Simulation summary

Task: estimate the r²SCAN result for Si7Ge [P-43m].
Answer: formation enthalpy 0.0 eV atom⁻¹

Task: estimate the PET-MAD-S 1.6+D3(BJ) (machine-learned potential) result for MgHg$_{6}$Te$_{7}$ [R3m] (under uniaxial strain of +1.6% in the [0001] direction) (remark: without LO-TO splitting).
Answer: highest Γ-point phonon frequency 266 cm^-1

Q: What does r²SCAN give for BaPdAs [P$\bar{6}$m2]?
A: The electron mean free path at room temperature is 5.723 nm.

Q: What does MS2 give for Zn$_{2}$SnTe$_{2}$Se$_{2}$ [P2] (at 4 gigapascals) (remark: doubtful: the gap is so narrow that the bands may be crossed or inverted)?
A: The calculated smallest valence-to-conduction band gap at the same k-point is 0.043 eV.

Task: estimate the PBEsol result for Sr$_{2}$CuSi [R3m].
Answer: formation enthalpy -0.3 eV atom⁻¹

Task: estimate the r²SCAN result for Ni3In [Pm-3m].
Answer: electronic density of states near the Fermi level (within about 0.2 eV) 0.689 states/eV per atom, mean Fermi velocity ⟨v$_{F}$⟩ 2.979 10⁵ m/s, spin polarisation near the Fermi level -64.24 % and maximum atom-resolved spin moment 0.354 Bohr magnetons

Q: What does PBEsol give for Ru$_{2}$AuAl$_{3}$ [P4/mmm]?
A: The formation enthalpy is -0.6 eV atom⁻¹.

Task: estimate the r²SCAN result for Mg3ZnSe4 [Amm2] (+2% biaxial strain in the (010) plane).
Answer: static dielectric constant κ 7

Q: What does MS-PBEl give for LaPt$_{2}$Cd$_{2}$ [I4/mmm]?
A: The atomic volume is 22 A^3/atom.

Task: estimate the PBEsol result for HgZn4SSe4 [I-4m2].
Answer: direction-averaged hole mass m$_{h}$ (harmonic mean) 0.184 m_e, Voigt–Reuss–Hill shear modulus 25.62 GPa, VRH-averaged elastic modulus E 67.86 GPa, elastic modulus C$_{11}$ 104.8 GPa and elastic modulus C$_{12}$ 33.08 GPa

Q: What does HSE06 give for LiBaP [P4/nmm]?
A: The volumetric mass density is 3.973 g/cm³, the average nearest-neighbor distance is 2.856 Å, the unit-cell parameter a is 4.537 Å, the c is 7.118 Å and the ⟨d⟩ from the P site to its 4 NNs is 2.687 Å.

Experimentally, InTe (Fm-3m) has a volume of 29.22 Å³/atom (diffraction).
Task: estimate the PET-OMAD-S (machine-learned potential) result for tetragonal InTe.
Answer: atomic volume 31 A^3/atom